Relaxed structures from a DFT study of B on O's site in In2O3 (Ia-3); B relaxed off the site, like an interstitial beside a vacancy

They can include metastable forms, forms that only their symmetry keeps from distorting, and reference structures, such as a clean host or a free molecule. Many lattices were held, and may come from another functional.

A supercell with the defect (1 B, 32 In and 47 O atoms, charge +5), relaxed in r2SCAN:
80
Lattice="0 0 -10.1756 0 10.1756 0 10.1756 0 0" pbc="T T T"
In 7.614 2.212 -10.173
In 5.088 5.11 -10.173
In 7.628 7.284 -10.171
In 10.165 5.133 -10.147
In 2.565 7.938 -10.109
In 5.135 10.154 -10.139
O 3.632 1.351 -9.285
O 6.515 3.752 -9.218
O 1.411 6.466 -9.168
O 8.754 8.825 -9.214
O 9.204 1.42 -8.85
O 0.966 3.668 -8.864
O 6.08 6.5 -8.869
O 6.426 0.979 -8.755
O 3.734 4.126 -8.745
O 8.833 6.056 -8.724
O 4.097 8.749 -8.73
O 1.309 9.281 -8.733
In 5.112 2.583 -8.045
In 10.15 7.615 -7.965
In 2.889 0.047 -7.755
In 2.205 5.12 -7.676
In 7.28 5.081 -7.657
In 7.924 10.127 -7.701
In 10.008 2.698 -7.393
In 5.149 7.56 -7.358
O 6.353 9.159 -6.55
O 4.158 1.388 -6.545
O 8.79 4.156 -6.471
O 3.76 6.124 -6.532
O 6.029 3.647 -6.425
O 0.968 6.481 -6.406
O 9.082 8.678 -6.449
O 8.773 1.36 -6.117
O 1.377 3.663 -6.136
O 6.516 6.409 -6.084
O 1.6 0.617 -5.906
O 3.318 9.054 -5.785
In 2.795 2.434 -5.329
In 5.196 0.035 -5.152
In 9.903 10.078 -5.153
In 7.619 2.894 -5.102
In 5.141 5.112 -5.089
In 10.159 5.086 -5.067
In 2.545 7.145 -5.083
In 7.571 7.892 -5.058
B 2.422 9.911 -5.002
O 1.51 9.098 -4.178
O 3.214 0.639 -4.081
O 6.415 1.394 -4.092
O 3.757 3.7 -4.052
O 8.753 6.406 -4.081
O 9.329 3.515 -3.789
O 6.043 8.781 -3.762
O 6.534 4.167 -3.687
O 4.12 6.485 -3.746
O 1.33 6.139 -3.632
O 8.841 9.173 -3.616
In 5.266 2.732 -2.775
In 10.124 7.595 -2.811
In 2.88 5.134 -2.492
In 7.983 5.122 -2.503
In 7.259 10.171 -2.512
In 2.281 10.093 -2.305
In 5.119 7.609 -2.198
In 10.093 2.656 -2.07
O 8.833 0.992 -1.455
O 1.331 4.165 -1.41
O 6.419 6.06 -1.437
O 3.818 9.182 -1.351
O 6.05 1.429 -1.341
O 4.109 3.7 -1.336
O 9.191 6.519 -1.302
O 0.988 8.717 -1.336
O 1.396 1.402 -1.165
O 3.664 6.456 -0.958
O 6.529 8.833 -0.969
O 8.702 3.793 -0.942
In 2.545 2.927 -0.024
In 10.126 10.158 -0.026

A supercell with the defect (1 B, 64 In and 95 O atoms, charge +5), relaxed in r2SCAN:
160
Lattice="-10.1756 -10.1756 0 -10.1756 0 -10.1756 0 -10.1756 -10.1756" pbc="T T T"
O -11.585 -11.511 -19.397
O -14.305 -13.831 -19.015
O -16.615 -16.245 -18.946
In -12.43 -10.215 -17.873
In -13.068 -15.257 -17.823
In -15.286 -12.725 -17.469
O -16.164 -18.972 -16.714
O -16.626 -14.327 -16.673
O -13.934 -11.145 -16.688
O -14.33 -16.699 -16.605
O -11.236 -11.667 -16.631
O -18.973 -16.727 -16.321
O -13.853 -13.931 -16.261
O -11.521 -8.801 -16.296
O -8.548 -9.566 -16.093
In -17.536 -17.924 -15.519
In -12.721 -17.448 -15.295
In -10.202 -15.263 -15.276
In -15.241 -15.225 -15.266
In -17.817 -13.065 -15.262
In -12.796 -12.427 -15.256
In -10.431 -10.272 -15.336
B -7.731 -10.441 -15.187
In -10.162 -5.098 -15.242
O -8.647 -11.252 -14.371
O -13.961 -18.942 -14.257
O -11.605 -13.904 -14.286
O -6.955 -9.537 -14.26
O -13.804 -8.86 -14.315
O -16.61 -16.68 -14.21
O -11.005 -6.683 -13.959
O -11.149 -16.683 -13.936
O -13.871 -16.171 -13.871
O -16.241 -13.864 -13.908
O -14.283 -11.606 -13.914
O -19.001 -14.327 -13.842
O -8.843 -14.191 -13.808
O -11.476 -11.159 -13.789
In -10.237 -12.767 -13.003
In -15.091 -17.624 -12.947
In -12.356 -15.262 -12.705
In -17.474 -15.223 -12.676
In -13.086 -10.173 -12.71
In -2.885 -10.192 -12.705
In -12.387 -5.064 -12.699
In -7.909 -10.265 -12.492
In -10.173 -17.81 -12.401
In -15.26 -12.73 -12.371
In -5.053 -12.737 -12.386
In -10.255 -7.521 -12.226
O -11.538 -19.369 -11.614
O -8.835 -16.22 -11.634
O -13.925 -14.308 -11.611
O -6.355 -11.165 -11.575
O -16.6 -11.149 -11.57
O -11.494 -9.2 -11.626
O -8.836 -6.027 -11.556
O -11.162 -13.848 -11.49
O -19.368 -11.603 -11.5
O -9.198 -11.64 -11.537
O -4.137 -8.756 -11.519
O -14.273 -8.743 -11.526
O -6.077 -6.487 -11.5
O -11.144 -3.654 -11.511
O -8.764 -8.778 -11.342
O -11.598 -16.614 -11.158
O -6.511 -13.91 -11.166
O -16.687 -13.909 -11.12
O -13.824 -11.527 -11.149
O -3.654 -11.514 -11.15
O -11.651 -6.38 -11.116
In -7.624 -17.456 -10.23
In -10.175 -15.271 -10.193
In -12.718 -13.079 -10.179
In -17.812 -12.37 -10.176
In -15.235 -10.186 -10.196
In -10.217 -10.207 -10.172
In -12.73 -7.977 -10.168
In -2.549 -7.965 -10.19
In -7.633 -7.259 -10.15
In -5.086 -5.081 -10.165
In -12.723 -2.881 -10.171
In -7.601 -12.425 -10.12
In -5.064 -10.187 -10.133
In -10.183 -5.039 -10.136
O -16.668 -8.819 -9.253
O -8.765 -13.924 -9.208
O -11.611 -11.54 -9.203
O -6.559 -8.839 -9.245
O -13.822 -6.414 -9.222
O -3.672 -6.445 -9.206
O -8.744 -3.706 -9.172
O -9.196 -16.688 -8.862
O -14.259 -13.862 -8.865
O -11.135 -8.752 -8.858
O -16.237 -11.616 -8.752
O -6.07 -11.595 -8.82
O -8.843 -11.147 -8.791
O -13.911 -9.22 -8.758
O -3.758 -9.187 -8.755
O -0.987 -8.756 -8.835
O -9.215 -6.509 -8.838
O -11.511 -14.325 -8.744
O -6.429 -6.043 -8.728
O -11.524 -4.092 -8.734
O -8.856 -0.892 -8.692
In -15.212 -7.599 -8.056
In -10.193 -12.742 -7.966
In -5.111 -7.631 -7.97
In -10.179 -2.541 -7.984
In -17.425 -10.143 -7.765
In -7.967 -15.239 -7.681
In -12.37 -10.189 -7.645
In -7.319 -10.171 -7.629
In -7.976 -5.084 -7.635
In -2.889 -5.107 -7.648
In -0.164 -7.477 -7.404
In -5.005 -2.614 -7.356
In -10.183 -7.634 -7.29
O -13.977 -11.197 -6.56
O -8.864 -9.197 -6.519
O -11.529 -6.063 -6.534
O -1.373 -6.023 -6.459
O -6.4 -4.03 -6.547
O -9.209 -13.891 -6.435
O -11.173 -11.617 -6.432
O -6.084 -8.754 -6.446
O -4.107 -6.526 -6.432
O -9.205 -3.639 -6.409
O -6.529 -11.533 -6.064
O -11.657 -8.856 -6.056
O -8.745 -6.398 -6.055
O -3.642 -3.76 -6.063
O -6.831 -1.123 -5.787
In -15.123 -10.148 -5.15
In -12.697 -12.417 -5.079
In -10.184 -10.181 -5.083
In -5.108 -10.177 -5.098
In -7.639 -7.967 -5.09
In -2.549 -7.302 -5.075
In -5.05 -5.106 -5.088
In -7.619 -3.042 -5.086
O -8.764 -11.538 -4.104
O -6.5 -6.41 -4.134
O -1.418 -3.798 -4.095
O -9.201 -8.759 -3.754
O -6.04 -3.667 -3.76
O -4.134 -1.397 -3.773
O -11.541 -11.17 -3.666
O -6.419 -9.197 -3.662
O -3.687 -6.079 -3.658
In -10.167 -12.721 -2.871
In -5.082 -7.636 -2.895
In -7.964 -10.175 -2.547
In -7.277 -5.09 -2.539
O -6.041 -6.506 -1.359
O -3.747 -4.105 -1.431
O -8.756 -8.827 -0.981
In -10.184 -10.167 -0.034
In -5.086 -5.076 -0.012

A supercell with the defect (1 B, 32 In and 47 O atoms, charge +5), relaxed in HSE06:
80
Lattice="0 0 -10.1514 0 10.1514 0 10.1514 0 0" pbc="T T T"
In 10.146 5.117 -10.129
In 2.563 7.915 -10.091
In 5.125 10.13 -10.126
O 3.626 1.344 -9.266
O 6.502 3.735 -9.199
O 8.738 8.8 -9.196
O 1.412 6.447 -9.15
O 6.075 6.475 -8.855
O 9.184 1.414 -8.833
O 0.968 3.656 -8.85
O 6.413 0.971 -8.744
O 3.729 4.109 -8.732
O 8.816 6.038 -8.711
O 4.091 8.721 -8.716
O 1.313 9.254 -8.721
In 5.105 2.571 -8.032
In 10.13 7.589 -7.955
In 2.892 0.036 -7.742
In 2.204 5.101 -7.665
In 7.908 10.099 -7.691
In 7.268 5.062 -7.645
In 9.985 2.691 -7.384
In 5.146 7.532 -7.352
O 4.151 1.377 -6.536
O 8.774 4.138 -6.461
O 3.758 6.108 -6.523
O 6.339 9.13 -6.541
O 6.024 3.633 -6.416
O 0.974 6.455 -6.397
O 9.059 8.648 -6.444
O 8.764 1.348 -6.109
O 1.382 3.64 -6.131
O 6.505 6.388 -6.077
O 1.605 0.604 -5.901
O 3.315 9.026 -5.767
In 2.797 2.418 -5.325
In 9.888 10.037 -5.159
In 5.188 0.025 -5.145
In 7.61 2.88 -5.094
In 5.136 5.093 -5.085
In 10.14 5.067 -5.06
In 2.547 7.121 -5.079
In 7.557 7.866 -5.053
B 2.42 9.887 -4.995
O 1.508 9.08 -4.173
O 3.203 0.634 -4.078
O 6.4 1.384 -4.09
O 3.758 3.68 -4.053
O 8.737 6.383 -4.074
O 9.318 3.497 -3.786
O 6.039 8.754 -3.758
O 6.528 4.149 -3.685
O 4.115 6.459 -3.743
O 1.333 6.126 -3.631
O 8.829 9.146 -3.62
In 5.264 2.727 -2.776
In 10.1 7.569 -2.808
In 2.88 5.118 -2.492
In 7.966 5.108 -2.501
In 7.248 10.141 -2.513
In 2.276 10.06 -2.307
In 5.11 7.586 -2.198
In 10.069 2.65 -2.064
O 8.816 0.986 -1.453
O 1.335 4.151 -1.41
O 6.407 6.045 -1.439
O 3.808 9.156 -1.354
O 6.043 1.423 -1.349
O 4.104 3.689 -1.342
O 9.17 6.497 -1.304
O 0.988 8.692 -1.34
O 1.396 1.396 -1.182
O 3.661 6.438 -0.963
O 6.514 8.809 -0.976
O 8.683 3.781 -0.948
In 7.599 2.2 -0.004
In 2.544 2.916 -0.032
In 5.08 5.092 -0.004
In 7.613 7.263 -0.002
In 10.105 10.129 -0.029

A supercell with the defect (1 B, 32 In and 47 O atoms, charge +5), relaxed in PBEsol:
80
Lattice="0 0 -10.1698 0 10.1698 0 10.1698 0 0" pbc="T T T"
In 10.164 5.121 -10.146
In 2.568 7.929 -10.11
In 5.137 10.142 -10.138
O 3.638 1.346 -9.282
O 6.513 3.743 -9.22
O 1.414 6.454 -9.169
O 8.757 8.814 -9.217
O 0.973 3.66 -8.863
O 6.085 6.486 -8.872
O 6.427 0.975 -8.757
O 9.202 1.41 -8.849
O 3.736 4.117 -8.752
O 8.832 6.049 -8.728
O 4.101 8.739 -8.732
O 1.315 9.263 -8.741
In 5.113 2.576 -8.048
In 10.15 7.605 -7.971
In 2.892 0.04 -7.755
In 2.208 5.11 -7.677
In 7.28 5.07 -7.66
In 7.927 10.116 -7.703
In 10.006 2.691 -7.394
In 5.153 7.549 -7.363
O 6.358 9.146 -6.551
O 4.162 1.381 -6.545
O 8.79 4.149 -6.471
O 3.765 6.115 -6.536
O 9.08 8.669 -6.455
O 6.034 3.641 -6.43
O 0.975 6.471 -6.411
O 8.776 1.356 -6.12
O 1.376 3.656 -6.139
O 6.516 6.4 -6.089
O 1.606 0.614 -5.917
O 3.325 9.044 -5.788
In 2.799 2.428 -5.334
In 5.198 0.029 -5.155
In 9.905 10.064 -5.157
In 7.619 2.888 -5.105
In 5.14 5.103 -5.096
In 10.16 5.081 -5.07
In 2.551 7.139 -5.088
In 7.57 7.886 -5.062
B 2.427 9.907 -5.007
O 1.511 9.094 -4.181
O 3.217 0.639 -4.085
O 6.417 1.387 -4.093
O 3.761 3.695 -4.054
O 8.754 6.4 -4.086
O 9.318 3.522 -3.787
O 4.121 6.475 -3.751
O 6.044 8.772 -3.765
O 6.532 4.16 -3.695
O 1.333 6.133 -3.638
O 8.839 9.16 -3.621
In 5.269 2.726 -2.782
In 10.12 7.584 -2.817
In 2.884 5.126 -2.499
In 7.986 5.109 -2.51
In 7.257 10.16 -2.518
In 2.282 10.081 -2.311
In 5.12 7.598 -2.202
In 10.089 2.649 -2.077
O 8.831 0.987 -1.459
O 1.336 4.153 -1.414
O 6.423 6.051 -1.443
O 3.817 9.167 -1.353
O 6.051 1.419 -1.347
O 4.108 3.693 -1.344
O 9.189 6.504 -1.307
O 0.99 8.704 -1.343
O 1.395 1.393 -1.165
O 3.67 6.447 -0.967
O 6.527 8.822 -0.977
O 8.703 3.784 -0.943
In 7.614 2.202 -0.004
In 2.548 2.919 -0.031
In 5.09 5.1 -0.006
In 7.629 7.272 -0.003
In 10.127 10.147 -0.034
